Calculated properties

[HSEsol] rock-salt ZrC [#225], +2% uniaxial strain along [111]: theoretical band gap = 0.00 eV
[DFT-HSE06] AlN [#194]: theoretical band gap = 6.29 eV; vs measured: AlN (hexagonal): band gap = 6.2 eV (300 K, direct)
[DFT (LDA)] Sc4PdNi2Cu [R-3m]: theoretical band gap = 0.00 eV
[HISS] InTaO4 [Cmmm]: theoretical band gap = 4.98 eV
[DFT-PBEsol] GeSnS4 [I-4]: theoretical band gap = 1.97 eV
[DFT-PBEsol] Mg4K2Cs2SbAs3 [#107], -1.5% biaxial strain in the (001) plane: theoretical band gap = 0.97 eV
[MS-PBEl] Al3In3PSb5 [#156]: theoretical band gap = 0.00 eV
[DFT-HSE06] Mg2ZrO4 [C2/m]: theoretical band gap = 5.61 eV
[GLLB-SC] Tl2MgSiTe4 [#121], +3% uniaxial strain along [100]: theoretical band gap = 1.65 eV
[DFT-r2SCAN] CdCN2 [#122], +1.5% biaxial strain in the (100) plane, other dimensions held: theoretical band gap = 2.74 eV
[B1WC] TiGeO4 [#88]: theoretical band gap = 4.15 eV
[sX-LDA] B-V2O5 [C2/c], +4.5% biaxial strain in the (010) plane: theoretical band gap = 2.46 eV; vs measured: unstrained V2O5 (layered bulk V2O5, Pmmn): optical gap = 2.35 eV (optical measurement from earlier literature)
[HISS] VZrBr6 [#162]: theoretical band gap = 3.13 eV
[DFT-PBEsol] La6AsP3Se2 [#5], +0.8% biaxial strain in the (100) plane: theoretical band gap = 0.00 eV
[SOGGA] IrSb3 [#204], -0.8% biaxial strain in the (111) plane: theoretical band gap = 0.29 eV
[PBEsol+DMFT] La2RuGaSb [P4/mmm]: theoretical band gap = 0.00 eV
[DFT-PBEsol] PuCs2Br5Cl [#8]: theoretical band gap = 0.23 eV
[DFT-HSE06] SnGe2Sb2Te6 [#160], at 4 GPa: theoretical band gap = 0.00 eV
[rVV10] ZrSSe [#164], on the lattice of PtSSe: theoretical band gap = 0.00 eV; vs measured: ZrSSe (P-3m1): band gap = 1.46 eV (single crystal, n-type, approximate)
[WC] Cu3Au-type Pt3Cr: theoretical band gap = 0.00 eV
[DD-RSH-CAM+SOC] Ta2Na2SeS3 [#156]: theoretical band gap = 0.96 eV
[PBE0] SrCaYAgSe4 [P2/m], +0.8% biaxial strain in the (001) plane: theoretical band gap = 2.56 eV
[DD-RSH-CAM] Rb2BaSn2Te4 [C2/m], on the lattice of Cs2BaSn2Te4: theoretical band gap = 1.27 eV
[DFT-r2SCAN] AuRuHf2 [#225], on the lattice of Hf2RuCu: theoretical band gap = 0.00 eV